tetragonal B4P2AsSb (P-4m2, #115)
functional: r²SCAN
mean atomic volume: 13.6 Å3/atom

Cu2ZnSnS4 (I-42m)
functional: LDA
mean atomic volume: 18.9 Å3/atom
measured: Cu2ZnSnS4 (I-4): volume 20.02 Å³/atom (293 K, diffraction)

orthorhombic zinc monoarsenide (Pbca, #61), -1.6% [010] uniaxial strain
functional: GGA-PBEsol
mean atomic volume: 18.9 Å3/atom
measured: unstrained ZnAs (Pbca): volume 19.46 Å³/atom (100 K, diffraction)

cubic Li3PTe4 (I-43m, #217)
functional: GGA-PBEsol
mean atomic volume: 24.8 Å3/atom